Formula	Symmetry	System	Functional	Remark	Result	measured
Co3Al2C	P4_332, #212	-	GGA-PBE	-	maximum local spin moment 0.000 Bohr magnetons	-
rutile-type manganous fluoride	-	+3.6% biaxial strain parallel to (001)	HSE03	not the ground state	maximum local spin moment 4.654 Bohr magnetons	unstrained MnF2 (rutile, P42/mnm): ordered moment 5 μB (for Mn)
MoCr2BiO8	C2/m, #12	-	PBE+U	-	maximum local spin moment 2.970 Bohr magnetons	-
CrGaS2Br2	Pmm2, #25	-	DFT-LDA	-	maximum local spin moment 2.669 Bohr magnetons	-
Mn3NiV8O16	Cm, #8	-	r²SCAN	-	maximum local spin moment 4.440 Bohr magnetons	-
MnNbI6	P-31m, #162	-	r2SCAN+rVV10	-	maximum local spin moment 4.323 Bohr magnetons	-
YCo12B6	R-3m, #166	-	GGA-PBE	-	maximum local spin moment 0.910 Bohr magnetons	ordered moment 0.44 μB (for Co, mean over Co sites)
MnNb2O6	P42/mnm	-	r²SCAN	-	maximum local spin moment 4.375 Bohr magnetons	-
CoNi3O4	P2/m	-0.75% uniaxial strain along [100]	PBE+U	-	maximum local spin moment 2.597 Bohr magnetons	-
V2Mn2O3F9	P1, #1	-	r²SCAN	-	maximum local spin moment 3.830 Bohr magnetons	-
AgCrSeTe	R3m, #160	+3% biaxial strain parallel to (0001)	HSE	-	maximum local spin moment 3.342 Bohr magnetons	-
Rb3CoSi4	Pmmn, #59	-	GGA-PBE	-	maximum local spin moment 1.040 Bohr magnetons	-
MnFeO3	R3c, #161	-	GGA-PBEsol	not the ground state	maximum local spin moment 3.730 Bohr magnetons	-
sodium ferrite	C2/m, #12	-	BLYP	-	maximum local spin moment 3.833 Bohr magnetons	NaFeO2 (β, Pna21): ordered moment 4.2 μB (for Fe, 290 K)
Ti2Ni2In	P4_2/mnm, #136	-	GGA-PBE	-	maximum local spin moment 0.000 Bohr magnetons	-
NbMoV2S8	Pmmm, #47	-	WC	doubtful	maximum local spin moment 0.295 Bohr magnetons	-
LiCoF4	P21/c	-3% uniaxial strain along [100]	AM05	not the ground state	maximum local spin moment 3.063 Bohr magnetons; E_strained − E_unstrained 1.839 meV/atom; σ_uniaxial (tensile > 0) -1.532 GPa	unstrained LiCoF4 (P21/c): ordered moment 3.62 μB (for Co, 2 K, neutron powder diffraction)
manganese gallium oxide	Fd-3m, #227	-	MS2	-	maximum local spin moment 4.317 Bohr magnetons	ordered moment 3.6 μB (cubic, for Mn, 4.2 K)
Y2Ni12P7	P-6, #174	-	GGA-PBE	-	maximum local spin moment 0.000 Bohr magnetons	-
MgNi2O3	Immm, #71	-	r²SCAN	-	maximum local spin moment 1.610 Bohr magnetons	-
Sr3LaVO6	C2/c	-	r²SCAN	-	maximum local spin moment 1.760 Bohr magnetons	-
PbFe2TiO6	R3, #146	-	DFT-LDA	-	maximum local spin moment 3.422 Bohr magnetons	-
orthorhombic gadolinium scandium oxide	-	+1% biaxial strain parallel to (001)	GGA-PBE	-	maximum local spin moment 6.777 Bohr magnetons; E_strained − E_unstrained 2.016 meV/atom; mean biaxial stress (tension positive) 2.746 GPa	-
Cu2FeGeSe4	I-42m, #121	constrained to the Cu2FeSnSe4 lattice	r²SCAN	-	maximum local spin moment 3.353 Bohr magnetons	-
NaFeSn2O6	C2/c, #15	ferromagnetic	DFT-LDA	-	maximum local spin moment 3.907 Bohr magnetons	-
Bi2FeScO6	R3, #146	constrained to the Bi2FeAlO6 lattice	GGA-PBE	doubtful	maximum local spin moment 2.377 Bohr magnetons	-
YBi2FeO6	R3, #146	constrained to the LaBi2FeO6 lattice	GGA-PBE	-	maximum local spin moment 3.953 Bohr magnetons	-
Ca2Ni4Cu2P5	I4/mmm, #139	-	GGA-PBE	-	maximum local spin moment 0.000 Bohr magnetons	-
EuTe	Fm-3m	-	GGA-PBEsol	-	maximum local spin moment 6.598 Bohr magnetons; Poisson's ratio (Voigt–Reuss–Hill average) 0.227; polycrystalline P-wave velocity 3.248 km/s; v_t (polycrystal) 1.930 km/s; Debye temperature from elastic constants 199.7 K	ordered moment 6.94 μB (NaCl type, for Eu, extrapolated to 0 K), Debye temperature 189 K (single crystal, from elastic constants, from ultrasonic elastic constants at 77.6 K)
Sc3MnO6	Cmc2_1, #36	-	r²SCAN	-	maximum local spin moment 3.620 Bohr magnetons	-
Li4Mn3In3O12	F222, #22	-	r²SCAN	-	maximum local spin moment 3.500 Bohr magnetons	-
Ba2AlVSe6	P4/mmm, #123	-	GGA-PBE	doubtful	maximum local spin moment 0.989 Bohr magnetons	-